DFT results

InSb3Se6 (P21/m) by HSE06 hybrid DFT => calculated least direct gap 0.63 eV
AgCuCdSiSe4 (I-4) by HSE06 hybrid DFT => calculated least direct gap 1.72 eV, calculated band gap with spin-orbit coupling 1.67 eV
LiGeF5 (C2/c) by HSE06 hybrid DFT => calculated least direct gap 8.02 eV
In2TiO5 (Pnma) by HSE06 hybrid DFT => calculated least direct gap 3.71 eV
CuMgInTe3 (Cm) by HSE06 hybrid DFT => calculated least direct gap 1.42 eV
Rb2ZnAlF7 (rubidium zinc aluminum fluoride) (Imma) by HSE06 hybrid DFT => calculated least direct gap 7.60 eV
CaCdSeS (P3m1) by HSE06 hybrid DFT => calculated least direct gap 1.68 eV, calculated band gap with spin-orbit coupling 1.65 eV
Ag2GeS3 (Cc) by HSE06 hybrid DFT => calculated least direct gap 2.17 eV, calculated band gap with spin-orbit coupling 2.04 eV; vs experiment: Ag2GeS3 (Cmc21): smallest direct gap 2.13 eV (powder, UV-vis diffuse reflectance), optical gap 2.04 eV (extrapolated as for an indirect gap, at an unstated temperature, by diffuse reflectance, on a polycrystalline sample)
LaMg2ZnP3 (lanthanum magnesium zinc phosphide) (P63/mmc) by HSE06 hybrid DFT => calculated least direct gap 2.05 eV, calculated band gap with spin-orbit coupling 1.11 eV, density 3.61 g/cm³, energy above competing phases -11 meV/atom
γ-Ba4Ta2O9 (P63/m) by HSE06 hybrid DFT => calculated least direct gap 5.64 eV
SrAl2O4 (P21) by HSE06 hybrid DFT => calculated least direct gap 6.02 eV, density 3.55 g/cm³, energy above competing phases -11 meV/atom; vs experiment: optical gap 6.5 eV (onset of fundamental absorption in VUV spectra)
KLaO2 (potassium lanthanum oxide) (R-3m) by HSE06 hybrid DFT => calculated least direct gap 5.24 eV, density 4.69 g/cm³, energy above competing phases -101 meV/atom; vs experiment: density 4.72 g/cm³ (α-NaFeO2 type, X-ray density)
KNa2Sb (potassium sodium antimonide) (Fm-3m) by HSE06 hybrid DFT => calculated least direct gap 1.50 eV, calculated band gap with spin-orbit coupling 1.31 eV; vs experiment: band gap 1.0 eV (cubic, p-type photocathode), band gap 1.0 eV
SbSiTe3 (R-3) by HSE06 hybrid DFT => calculated least direct gap 1.14 eV, calculated band gap with spin-orbit coupling 0.85 eV; vs experiment: band gap 0.6 eV (powder, optical absorption edge)
Ba2HfS4 (barium hafnium sulfide) (I4/mmm) by r2SCAN+rVV10 => calculated least direct gap 1.28 eV
copper zinc silicon sulfide (Pc) by HSE06 hybrid DFT => calculated least direct gap 3.10 eV; vs experiment: Cu2ZnSiS4 (wurtz-stannite, Pmn21): smallest direct gap 3.39 eV (single crystal, E perpendicular to c, extrapolated to 0 K, piezoreflectance)
MgSeO4 (Cmcm), no spin by r2SCAN meta-GGA => calculated least direct gap 4.17 eV
ScInTe3 (scandium indium telluride) (Cmc21) by HSE06 hybrid DFT => calculated least direct gap 1.21 eV
Ga2Al2TiO8 (gallium aluminum titanium oxide) (C2/m) by HSE06 hybrid DFT => calculated least direct gap 4.22 eV
K2CdGeTe4 (I-42m) by HSE06 hybrid DFT => calculated least direct gap 1.41 eV, calculated band gap with spin-orbit coupling 1.08 eV
SrRuF6 (P-1) by HSE06 hybrid DFT => calculated least direct gap 2.61 eV
Ag4O3 (silver oxide) (I41/amd) by HSE06 hybrid DFT => calculated least direct gap 1.40 eV
rutile tin dioxide (P42/mnm) by r2SCAN+rVV10 => calculated least direct gap 1.82 eV; vs experiment: band gap 3.6 eV (bulk)
cubic pyrochlore yttrium pyrogermanate by PBE0 => calculated least direct gap 6.13 eV, calculated band gap with spin-orbit coupling 6.02 eV, density 5.97 g/cm³, energy above competing phases 11 meV/atom
ThTi7O16 (thorium titanium oxide) (P1) by r2SCANh => calculated least direct gap 3.99 eV, calculated band gap with spin-orbit coupling 3.91 eV, density 4.95 g/cm³, energy above competing phases 73 meV/atom
MgGa2SiN4 (Pmn21) by r2SCAN meta-GGA => calculated least direct gap 3.69 eV
AsSe2 (C2) by r2SCAN+D4 => calculated least direct gap 1.50 eV
Cu2HgSnTeS3 (Cm) by HSE06 hybrid DFT => calculated least direct gap 0.52 eV, calculated band gap with spin-orbit coupling 0.49 eV
BaAg2SiS4 (I-42m) by HSE06 hybrid DFT => calculated least direct gap 2.58 eV, calculated band gap with spin-orbit coupling 2.01 eV; vs experiment: smallest direct gap 2.7 eV (powder, diffuse reflectance), band gap 2.2 eV (tetragonal)
SnGeO4 (P21/c) by r2SCANh => calculated least direct gap 2.99 eV, density 6.72 g/cm³, energy above competing phases 36 meV/atom
Mg2C2AsP3 (C2), no spin by HSE06 hybrid DFT => calculated least direct gap 0.31 eV, density 3.26 g/cm³
Ba2Sb2O7 (Imma) by HSE06 hybrid DFT => calculated least direct gap 3.28 eV